When Ba2OTe (P4/nmm) is measured, the optical gap is 2.93 eV (for light polarised perpendicular to c, at an unstated temperature, by optical absorption, on a thin flake of a single crystal). Ba2OTe (P4/nmm, #129) was studied in HSE06, where its theoretical bandgap equals 2.66 eV.

Ti2Pt2GeSi (R3m) (-2% biaxial strain in the (0001) plane) was studied in DSH+SOC, where its theoretical bandgap equals 1.32 eV.

When unstrained BiSBr (Pnma) is measured, the band gap is 1.95 eV (experimental value quoted from Springer Materials). Within r²SCAN+D4+SOC, BiSBr (P21/m) (+1.6% biaxial strain in the (100) plane) is found to have a theoretical bandgap of 1.15 eV.

B19 VPt (+4.5% [001] uniaxial strain, lateral dimensions fixed) was studied in LAK, where its theoretical bandgap equals 0.00 eV.

Within HSE06, LaGa3Al (I4mm) is found to have a theoretical bandgap of 0.00 eV.

zinc pyroarsenate (C2/c, #15) was studied in r2SCAN (remark: doubtful: two programs disagree under PBEsol), where its theoretical bandgap equals 2.78 eV.

In experiments on unstrained BP (zinc blende, F-43m), the band gap is 2.0 eV. Within Hartree-Fock, zinc-blende boron monophosphide (F-43m, #216) (under biaxial strain of -1% in the (110) plane) is found to have a theoretical bandgap of 7.81 eV.

Within HSE06, CdHg5S2Se4 (P1, #1) (under biaxial strain of -0.5% in the (001) plane) is found to have a theoretical bandgap of 0.25 eV.

K2LiIrH6 (P-3m1) was studied in LDA+SOC, where its theoretical bandgap equals 2.93 eV.

Within HSE03, In2Ga3P3As2 (R3m, #160) (under biaxial strain of +0.5% in the (11-20) plane) is found to have a theoretical bandgap of 0.68 eV.

Be2CuGaSe4 (I-42m, #121) was studied in M06-2X, where its theoretical bandgap equals 5.40 eV.

TaNb3Ni2 (Amm2, #38) (-2.4% biaxial strain in (100), no Poisson relaxation) was studied in r²SCAN+SOC, where its theoretical bandgap equals 0.00 eV.

ZrSn2Se6 (C2/m, #12) was studied in HSE06+D3(BJ), where its theoretical bandgap equals 0.74 eV.

Sc3SiTeSe (Imm2, #44) was studied in HISS, where its theoretical bandgap equals 0.00 eV.

KHfO3 (C2/m, #12) was studied in HSEsol+SOC, where its theoretical bandgap equals 5.48 eV.

Within MN12-SX, NaZnAs (P-6m2) is found to have a theoretical bandgap of 0.92 eV.

Within r²SCAN+D3(BJ)-ATM, Zr3GaN (Cmcm, #63) is found to have a theoretical bandgap of 0.00 eV.

Within evGW0@r²SCAN, NaLi2WO3F3 (R3, #146) is found to have a theoretical bandgap of 8.26 eV.

Within HSEsol, PbB2ZrS5O (P1, #1) is found to have a theoretical bandgap of 2.28 eV.

Within HISS, Ca2AgPt3 (R-3m, #166) is found to have a theoretical bandgap of 0.00 eV.

Mg3Zr2 (R-3m) (+1% biaxial strain in the (0001) plane) was studied in HSE06, where its theoretical bandgap equals 0.00 eV.

YScCS (P-6m2, #187) was studied in HISS (remark: doubtful), where its theoretical bandgap equals 0.93 eV.

Within r²SCAN0, InGa3P3As (R3m, #160) (-1.5% biaxial strain in (0001), no Poisson relaxation) is found to have a theoretical bandgap of 2.20 eV.

Within HSE06, Mg2HgZn2Te5 (I-4m2, #119) (at 1.5 GPa) is found to have a theoretical bandgap of 1.96 eV.

Within HSE06, Mg3Nb2O8 (C2/m, #12) (-4.5% [001] uniaxial strain, lateral dimensions fixed) is found to have a theoretical bandgap of 6.15 eV.

As measured, unstrained PdTe (NiAs type, P63/mmc) has a band gap of 0 eV (a metal, no gap). Within PBEsol, kotulskite (PdTe) (P63/mmc) (+1% biaxial strain in the (0001) plane) is found to have a theoretical bandgap of 0.00 eV.

SrSb2O4 (C2/m) was studied in HISS+SOC, where its theoretical bandgap equals 4.34 eV.

Measurements on unstrained CdTe (F-43m) find a band gap of 1.44 eV. Within r²SCANh, cubic cadmium(II) telluride (strained +2.25% in shear between [001] and [110]) is found to have a theoretical bandgap of 1.58 eV.

Within PBEsol, AuAlSe2 (I-42d, #122) (remark: doubtful: the gap is so narrow that the bands may be crossed or inverted) is found to have a theoretical bandgap of 0.04 eV.

Within GW (G0W0 from PBE), AlB2PAs2 (Imm2, #44) (+1% [010] uniaxial strain) is found to have a theoretical bandgap of 1.24 eV.

SnHgS2 (P3m1, #156) (+1.5% [11-20] uniaxial strain, lateral dimensions fixed) was studied in MGGAC (remark: doubtful: the gap is so narrow that the bands may be crossed or inverted), where its theoretical bandgap equals 0.09 eV.

Within HISS, SrLaZn2Ga2 (P-3m1, #164) is found to have a theoretical bandgap of 0.00 eV.